First-principles data

crystal & symmetry & system & theory & remark & result & experiment \\
\hline
KNaI$_2$ & R$\bar{3}$m, No. 166 & +3% (0001) biaxial strain, out-of-plane dimension fixed & PBEsol & - & avg. NN distance r$_{NN}$ 3.365 Å; shortest Na nearest-neighbour distance 3.312 Å; distance from Na to its farthest first-shell neighbor 3.312 Å & - \\
InGaN$_2$ & P3m1, No. 156 & uniaxial [11$\bar{2}$0] strain of -1.5% & MACE-MPA-0 (machine-learned potential) & without LO-TO splitting & maximum zone-center phonon frequency (no LO-TO splitting) 639 cm⁻¹ & - \\
InTe & Fm-3m & -3% uniaxial strain along [001], other dimensions held & PBE+D3(BJ) & without LO-TO splitting & maximum zone-center phonon frequency (no LO-TO splitting) 123 cm⁻¹ & - \\
matlockite-type BaFCl & P4/nmm, No. 129 & at p = 1 GPa & PBE & - & direction-averaged hole mass m$_h$ (harmonic mean) 1.493 mₑ & - \\
copper dialuminide & I4/mmm, No. 139 & - & PBE & without LO-TO splitting & maximum zone-center phonon frequency (no LO-TO splitting) 270 cm⁻¹ & - \\
IrNi$_3$GeSi$_3$ & Pm, No. 6 & - & LAK & - & DOS within ~0.2 eV of E$_F$ 0.265 states/eV per atom & - \\
HfTaCN & P3m1, No. 156 & - & PBEsol & - & formation enthalpy -0.85 eV per atom & - \\
Hf$_2$SnSiO$_8$ & I$\bar{4}$m2, No. 119 & -1.5% equibiaxial strain in (001) & LDA & - & volume per atom 11.4 Å³ per atom & - \\
Li$_2$Ca$_2$AsSb & P4mm, No. 99 & - & GW (G0W0 from PBEsol) & - & theoretical band gap 1.59 eV & - \\
AuBiSe$_2$ & P3m1, No. 156 & - & PBE & - & volume per atom 31.7 Å³ per atom & - \\
TiSnS$_4$ & - & nanosheet, under an in-plane biaxial strain of +4.8% & PBEsol & - & ΔE vs. the undeformed cell 38.33 meV/atom; mean in-plane 2D stress (positive = tensile) 3.375 N/m & - \\
VNbMo$_2$O$_{10}$ & P4mm, No. 99 & strained +2.4% in shear between [001] and [100] & PBE & - & avg. NN distance r$_{NN}$ 1.762 Å; shortest Mo nearest-neighbour distance 1.783 Å; distance from Mo to its farthest first-shell neighbor 1.801 Å & - \\
HfTiZr$_2$O$_8$ & P$\bar{4}$2m, No. 111 & uniaxial [001] strain of +1.5% & PET-MAD-S 1.6 (machine-learned potential) & - & volume per atom 10.9 Å³ per atom & - \\
cesium chromium trichloride & P6$_3$/mmc, No. 194 & - & PBEsol & - & volume per atom 26.5 Å³ per atom & CsCrCl3 (P63mc): volume = 28.38 Å³/atom (diffraction) \\
Mn$_2$AuSi & P4/mmm, No. 123 & - & r²SCAN & - & DOS within ~0.4 eV of E$_F$ 0.569 states/eV per atom; maximum site-projected spin moment 2.965 μ_B & - \\
KLaTi$_2$O$_6$ & Amm2, No. 38 & - & MACE-MPA-0+D3(BJ) (machine-learned potential) & doubtful & formation enthalpy -3.29 eV per atom & - \\